DFT results

| crystal | symmetry | case | functional | remark | result | experiment |
|---|---|---|---|---|---|---|
| rock-salt silver(I) chloride | - | uniaxial strain ε = -1.5% along [001] | DFT (LDA) | - | E(ε) − E(0) 0.895 meV atom⁻¹; tension-positive uniaxial stress -0.996 GPa | - |
| CaCu5-type LaCo5 | - | - | r2SCAN+rVV10 | - | net spin moment 1.29 μB/atom | saturation moment per atom 1.41 μB (4.2 K, magnetization) |
| cadmium telluride | - | +2% biaxial strain parallel to (111) | DFT-PBE | - | lattice constant a 6.675 Å; volumetric mass density 5.364 g/cm³; nearest-neighbor distance averaged over all atoms 2.871 Å; minimum first-shell distance around Cd 2.871 Å; longest Cd–X distance (X = first-shell neighbor) 2.898 Å; strain along the (111) plane normal -1.503 % | unstrained CdTe (F-43m): density 5.84 g/cm³; unstrained CdTe (zinc blende, F-43m): a = 6.482 Å |
| Ba3ZrPbSnO9 | Amm2 | - | TPSS | doubtful: it includes the strain energy of another functional's geometry | ΔH_f -2.49 eV atom⁻¹ | - |
| ZrTi3S8 | - | 2D form | DFT-PBEsol | - | ionization potential 5.94 eV | - |
| In3BP4 | P-43m | - | PBEsol+D3(BJ) | - | electron band mass 0.27 m_0 | - |
| Li6CoSb2 | P-62m | - | DFT (LDA) | - | calculated E_gap 0.00 eV | - |
| ZrTi3Si4 | Pmmm | - | PET-MAD-S 1.6 (machine-learned potential) | - | ΔH_f -0.51 eV atom⁻¹ | - |
| CoAg2Cu | R3m | - | DFT (LDA) | - | cell volume per atom 13.5 Å3/atom | - |
| AlBiO4 | P3121 | - | MACE-MPA-0 (machine-learned potential) | - | cell volume per atom 16.2 Å3/atom | - |
| TiCoGe | P-62m | - | DFT-PBE | - | net spin moment 0.00 μB/atom | - |
| NbMoN2 | P3m1 | - | DFT (LDA) | doubtful: it includes the strain energy of another functional's geometry | ΔH_f -0.79 eV atom⁻¹ | - |
| HfNbN2 | Pmmn | - | PET-OMat-S (machine-learned potential) | - | G_Hill 156.6 GPa; E_Hill 397.4 GPa; Poisson's ratio (Voigt–Reuss–Hill average) 0.269; polycrystalline longitudinal sound velocity 6.702 km/s; polycrystalline transverse sound velocity 3.770 km/s; Debye temperature Θ_D from the average sound velocity 556.9 K | - |
| ZrTi2PtSi4 | Pm | -0.5% biaxial strain parallel to (001) | PET-OMat-S (machine-learned potential) | - | cell volume per atom 15.8 Å3/atom | - |
| cuprostibite (dicopper antimonide) | - | +0.75% biaxial strain parallel to (001) | DFT-r2SCAN | - | cell volume per atom 16.3 Å3/atom | unstrained Cu2Sb (P4/nmm): volume 16.28 Å³/atom (diffraction) |
| Hf3Zr2N5 | C2/m | uniaxial strain ε = -0.8% along [001] | SevenNet-0 (machine-learned potential) | - | E(ε) − E(0) 0.735 meV atom⁻¹; tension-positive uniaxial stress -2.481 GPa | - |
| δ-niobium mononitride | - | 8 GPa | WC | - | DOS within ~0.2 eV of E_F 0.444 states/eV per atom; mean Fermi speed 8.678 10⁵ m/s | - |
| MnP-type tungsten phosphide | Pnma | +0.75% biaxial strain parallel to (001) | PET-OMAD-S (machine-learned potential) | - | cell volume per atom 14.4 Å3/atom | unstrained WP (Pnma): volume 14.39 Å³/atom (diffraction) |
| Ge2PtS3Se3 | - | 2D form, +2% equibiaxial in-plane strain | MACE-MPA-0+D3(BJ) (machine-learned potential) | - | E(ε) − E(0) 8.807 meV atom⁻¹; avg. in-plane σ_2D (tension > 0) 1.880 N/m | - |
| InBN2 | P3m1 | - | optB88-vdW | without LO-TO splitting | highest Γ-point phonon frequency 1112 cm-1 | - |
| Ag2Ga3 | P-3m1 | - | DFT-PBE | - | volumetric mass density 7.191 g/cm³; nearest-neighbor distance averaged over all atoms 2.704 Å; lattice constant a 4.469 Å; unit-cell parameter c 5.673 Å; average distance from the Ag site to its 11 nearest neighbors 2.897 Å | - |
| Al2AsSb | R3m | +1.6% biaxial strain in (0001), no Poisson relaxation | DFT-r2SCAN | - | hole effective mass m_h* harmonically averaged over directions 0.201 m_0 | - |
| YScAlN3 | P3m1 | - | GW (G₀W₀@LDA) | - | calculated E_gap 1.12 eV | - |
| Y2PF3 | Cmmm | - | DFT-PBEsol | doubtful | hole effective mass m_h* harmonically averaged over directions 2.077 m_0 | - |